Computed values

Task: estimate the PBE0 result for a neutral W-on-Mo antisite in a sheet of WMoS4 (36-atom cell).
Answer: electron affinity 3.71 eV

Q: What does r2SCAN give for the (100) surface of Al3PAs2 (I-4m2) (9.9 Å film)?
A: The electron affinity is 4.58 eV.

Task: estimate the rSCAN result for the (11-20) CuInSTe surface (No. 160) (8.4 Å film).
Answer: electron affinity 4.67 eV

Task: estimate the r2SCAN result for the (100) Tl2AlInSe4 surface (No. 121) (4.0 Å film).
Answer: electron affinity 4.47 eV

Q: What does PBE give for the (100) surface of ZrTiO4 (C2/m) (15.4 Å film)?
A: The electron affinity is 4.06 eV.

Q: What does r²SCAN+rVV10 give for a sheet of CdH2O2 (P-3m1) (2 layers)?
A: The electron affinity is 2.01 eV.

Q: What does SCAN give for the (110) GaSb-I surface (12.8 Å film)?
A: The electron affinity is 4.08 eV.
In experiments on the (110) surface of GaSb (F-43m), the electron affinity is 4.06 eV (single crystal, (110) face, photoelectric threshold minus gap).

Task: estimate the PBE+D3(BJ) result for a nanosheet of As2Se3 (No. 166) (2 layers).
Answer: electron affinity 4.63 eV

Task: estimate the PW91 result for the (10-10) 4H-SiC surface (10.7 Å film, hydrogen-capped).
Answer: electron affinity 2.46 eV

Q: What does r2SCAN give for the (11-20) Zn2SeTe surface (No. 160) (8.3 Å film)?
A: The electron affinity is 3.47 eV.

Q: What does HSE06@PBE give for a sheet of Ga6Te2SeS3 (remark: doubtful)?
A: The electron affinity is 4.04 eV.

Task: estimate the HSE06 result for the (11-20) surface of Li5Cl3Br2 (R-3m) (5.4 Å film).
Answer: electron affinity 1.54 eV

Task: estimate the r2SCAN result for the (010) surface of In3AlGaN2Sb3 (Cm) (8.0 Å film).
Answer: electron affinity 4.21 eV

Task: estimate the PBE+D3(BJ) result for a sheet of MoSeTe (R3m) (2 layers) (remark: doubtful).
Answer: electron affinity 4.60 eV

Q: What does HSE06@PBE give for the (0001) rhombohedral In2O3 surface (7.4 Å film)?
A: The electron affinity is 4.95 eV.
As measured, In2O3 (Ia-3) has an electron affinity of 4.5 eV.

Q: What does PBE+D4 give for the (11-20) GaAlAsBi surface (No. 160) (12.6 Å film)?
A: The electron affinity is 3.99 eV.

Task: estimate the PBE+D2 result for a nanosheet of SnSb2Te4 (No. 166) (2 layers).
Answer: electron affinity 4.29 eV

Task: estimate the PBE result for the (010) TaNbO5 surface (No. 11) (5.7 Å film).
Answer: electron affinity 3.82 eV

Q: What does PBEsol+D3(BJ) give for a nanosheet of paraguanajuatite (Bi2Se3) (2 layers)?
A: The electron affinity is 5.15 eV.

Task: estimate the rev-vdW-DF2 result for a nanosheet of BAs (No. 194) (1 layer).
Answer: electron affinity 4.28 eV

Q: What does r²SCAN+D3(BJ) give for the (001) PbF2 surface (No. 92) (8.0 Å film)?
A: The electron affinity is 1.79 eV.

Q: What does revPBE+D3(BJ) give for a sheet of GeSSe (P3m1) (1 layer) (remark: doubtful)?
A: The electron affinity is 5.95 eV.

Q: What does PW91 give for the (001) surface of clinopyroxene MgGeO3 (C2/c) (10.2 Å film)?
A: The electron affinity is 3.57 eV.

Task: estimate the HSE06 result for the (010) TiO2-II surface (5.6 Å film).
Answer: electron affinity 4.14 eV
Measurements on TiO2 (rutile, P42/mnm) find an electron affinity of 4 eV.

Task: estimate the HSE06@PBE result for the (100) Mg2SnSiN4 surface (No. 82) (4.7 Å film).
Answer: electron affinity 3.54 eV

Task: estimate the PBEsol result for the (0001) surface of β-Si3N4 (P63/m) (4.4 Å film).
Answer: electron affinity 4.59 eV
Experimentally, Si3N4 (amorphous) has an electron affinity of 2.1 eV.

Task: estimate the PBE result for the (010) Na3Ag2Cl5 surface (No. 71) (8.3 Å film).
Answer: electron affinity 2.98 eV

Q: What does PBE give for the (001) surface of HfZrO4 (P21/c) (8.0 Å film)?
A: The electron affinity is 3.00 eV.

Q: What does PBE give for a nanosheet of Pb4Te3Se (remark: doubtful)?
A: The electron affinity is 3.45 eV.

Q: What does LDA give for the (111) surface of Cu2O (Pn-3m) (9.8 Å film)?
A: The electron affinity is 4.72 eV.
In the lab, Cu2O (cuprite, Pn-3m) shows an electron affinity of 3.2 eV.

Q: What does PBEsol+D3(BJ) give for a nanosheet of SiSSe (No. 156) (3 layers) (remark: doubtful)?
A: The electron affinity is 5.84 eV.

Task: estimate the PBEsol result for the (11-20) HgZn3S4 surface (No. 156) (9.6 Å film).
Answer: electron affinity 4.13 eV